According to WC, a (010)-oriented surface of Ga₅NPAs₃ (Imm2, #44) (7.6 Å thick film) has an IP of 4.7 eV.
According to r2SCAN+rVV10, Pt₂TeSCl₄ (P1, #1) (remark: doubtful: two programs disagree under rev-vdW-DF2) has a direction-averaged hole mass m_h (harmonic mean) of 1.137 m0.
According to DFT-r2SCAN, Mg₃ZnCd₂S₄Se₂ (P1, #1) has a calculated band gap of 2.7 eV.
At the DFT-PBEsol level, LaZrAs (P4/nmm, #129) (remark: without LO-TO splitting) shows a highest optical phonon frequency at Γ of 250 cm-1.
According to DFT-HSE06, a (001)-oriented surface of Ta₂AlO₆ (P4₂/mnm, #136) (17.9 Å thick film) has an EA of 3.7 eV.
According to DFT-PBEsol, YbCeSe₃ (Cmcm, #63) has a volume per atom of 25 A^3/atom. In experiments on it, the volume is 25.98 Å³/atom (diffraction).
At the PBEsol+DMFT level, a (010)-oriented surface of CoCrP₂ (Pmc2₁, #26) (11.5 Å thick film) shows a largest long-lived d-shell local moment in the paramagnetic state of 0.805 μ_B, a maximum short-time (τ = 0) d-shell moment of 2.101 μ_B and a quasiparticle mass enhancement 1/Z of 1.733.
According to r2SCAN+D3(BJ), vanadium substituting for tantalum (site 2 of 2) in ordered TaW₀.₅Mo₀.₅Se₄ (P3m1, #156) (site fraction 1/6) has a DOS near E_F (about ±0.4 eV) of 0.248 states/eV per atom, a near-E_F spin polarization of -7.03 %, a M_tot per cell of 2.956 μ_B and a highest spin magnetic moment among all atomic sites of 1.702 μ_B.
According to MACE-MPA-0 (machine-learned potential), titanium substituting for zirconium (TiZr) in ZrRuRhGa (F4̄3m, #216) (site fraction 1/8) has a substitution energy E_sub of -0.1 eV.
At the BEEF-vdW level, mercury substituting for zinc (Hg_{Zn}) in VMnRuZn (F4̄3m, #216) (site fraction 1/8) (remark: doubtful: it includes the strain energy of another functional's geometry) shows a substitution energy E_sub of 1.9 eV.
At the DFT-r2SCAN level, Y2Ir3Ga (R-3m) shows a DOS near E_F (about ±0.4 eV) of 0.594 states/eV per atom.
According to DFT (LDA), calcium substituting for scandium (CaSc) in Sc₃IrO₆ (R3̄, #148) (site fraction 1/12) has a calculated largest gap near E_F of 1.819 eV and a calculated highest occupied to lowest unoccupied eigenvalue gap of 0.000 eV.
At the DFT-HSE06 level, lead substituting for gallium (PbGa) in MnGaGe (P4/nmm, #129) (site fraction 1/8) shows a DOS near E_F (about ±0.4 eV) of 0.291 states/eV per atom, a near-E_F spin polarization of -3.15 % and a highest spin magnetic moment among all atomic sites of 4.104 μ_B.
At the DFT-r2SCAN level, the (110) surface of TiRu2Ge (Fm-3m) (6.4 Å film) (remark: doubtful) shows a DOS near E_F (about ±0.2 eV) of 0.687 states/eV per atom.
According to DFT-r2SCAN, a (110)-oriented surface of BeSiSb₂ (I4̄2d, #122) (12.3 Å thick film) has an EA of 4.7 eV.
At the r2SCAN+D3(BJ) level, VSn₄Se₁₀ (C2/m, #12) shows a formation energy of -0.5 eV per atom.
At the revTPSS level, niobium substituting for molybdenum (NbMo) in alpha-MoB₂ (Nb doping level: 5.56%) shows a DOS near E_F (about ±0.4 eV) of 0.464 states/eV per atom.
At the DFT-PBEsol level, a (110)-oriented surface of MoCo₂Al (Fm3̄m, #225) (4.1 Å thick film) shows a surface formation energy of 2.2 J/m2.
According to MS-B86bl, an atomically thin sheet of NbSeTe (R3m, #160) (1L) has a calculated band gap of 0.0 eV.
According to r2SCAN+rVV10, a (001)-oriented surface of MnP-type NiSi (Pnma, #62) (11.0 Å thick film) (remark: doubtful: it includes the strain energy of another functional's geometry) has a surface formation energy of 2.3 J/m2.
At the DFT-PBEsol level, the (010) surface of FeCr2S4 (C2/m) (4.7 Å film) shows a surface formation energy of 0.9 J/m2.
At the DFT-PBEsol level, W (Pm-3n) shows a volume per atom of 16 A^3/atom. As measured, W (Pm-3n) has a volume of 16.42 Å³/atom (diffraction).
At the DFT-r2SCAN level, the (110) surface of MgCo3Al2 (P4/mmm) (6.1 Å film) (remark: doubtful) shows a work function φ of 4.4 eV.
At the LDA (VWN) level, ordered Sr₀.₅Ca₁.₅SCl₂ (Pm, #6) shows a calculated band gap of 3.4 eV.
According to optB88-vdW, Ta substituting for Sc in Mg2ScZn (I4/mmm) (1 in 10) has a DOS near E_F (about ±0.4 eV) of 0.509 states/eV per atom.
At the DFT-PBEsol level, PtAu₁₁Zn₄ (R3m, #160) (remark: doubtful) shows a DOS near E_F (about ±0.4 eV) of 0.346 states/eV per atom.
At the PET-MAD-S 1.6 (machine-learned potential) level, Au substituting for Cu in CuF3 (R-3c) (1 in 8) shows a substitution energy E_sub of 1.7 eV.
According to DFT-PBEsol, a thin (110)-oriented layer of Ca₃Mg₂Al (thickness ~11 Å, Sr replacing the outermost Ca atoms) has a calculated band gap of 0.0 eV.
At the r2SCAN+D3(BJ) level, an atomically thin sheet of Ga₂SnI₆ (R3, #146) (N = 2 layers) shows a conduction-band effective mass of 0.62 m0.
At the DFT-HSE06 level, V₂Pd (P4/nmm, #129) (remark: doubtful: it includes the strain energy of another functional's geometry) shows a formation energy of -0.3 eV per atom.
According to DFT-HSE06, a neutral platinum-on-iron antisite defect (PtFe) (next to 4 Co and 10 Fe) in Fe₉Co₂Pt (P4/mmm, #123) (supercell size: 24 atoms, reference: pure elements) (remark: doubtful: it includes the strain energy of another functional's geometry) has a formation enthalpy of -0.4 eV.
According to DFT-r2SCAN, tin substituting for gallium (SnGa) in L12 Fe₃Ga (site fraction 1/8) has a DOS near E_F (about ±0.4 eV) of 0.453 states/eV per atom, a near-E_F spin polarization of -32.24 %, a M_tot per cell of 58.35 μ_B and a highest spin magnetic moment among all atomic sites of 2.603 μ_B.